First-principles data

We ran DFT (PBEsol) on tetragonal IrTi4Al5 in No. 123 and found that its density of states within about 0.2 eV of the Fermi energy is 0.806 states/eV per atom, its G_VRH is 80.68 GPa, its VRH Young's modulus is 201.5 GPa, its second-order elastic constant C11 is 248.6 GPa, its second-order elastic constant C12 is 64.79 GPa and its second-order elastic constant C13 is 101.8 GPa.
We ran Stillinger-Weber (force field) on monoclinic HgZn3SSe3 in No. 8 (+1.2% equibiaxial strain in (001)) and found that its volume is 24 Å^3/atom.
When orthorhombic Pb2SeTe in No. 74 is calculated with evGW@r²SCAN, the theoretical bandgap is 0.5 eV. Measurements on PbSe0.5Te0.5 (alloy, Fm-3m) find a band gap of 0.3 eV (300 K, optical gap).
When cubic In7Te in No. 225 (uniaxial [111] strain of -0.8%) is calculated with HSE12s+SOC, the theoretical bandgap is 0.0 eV.
We ran DFT (PBEsol) on Y3PtCd2 in P-3m1 and found that its density of states within about 0.2 eV of the Fermi energy is 0.613 states/eV per atom.
We ran optB88-vdW on tetragonal Ag5Zn4Al in No. 123 and found that its density of states within about 0.2 eV of the Fermi energy is 0.240 states/eV per atom.
We ran PET-OMat-S (machine-learned potential) on tetragonal Ni5CdAs in No. 123 and found that its B_0 is 151 GPa.
When tetragonal FeIr4In3 in No. 123 (+2.4% equibiaxial strain in (001)) is calculated with DFT-LDA, the net magnetic moment μ is 0.5 μB per atom.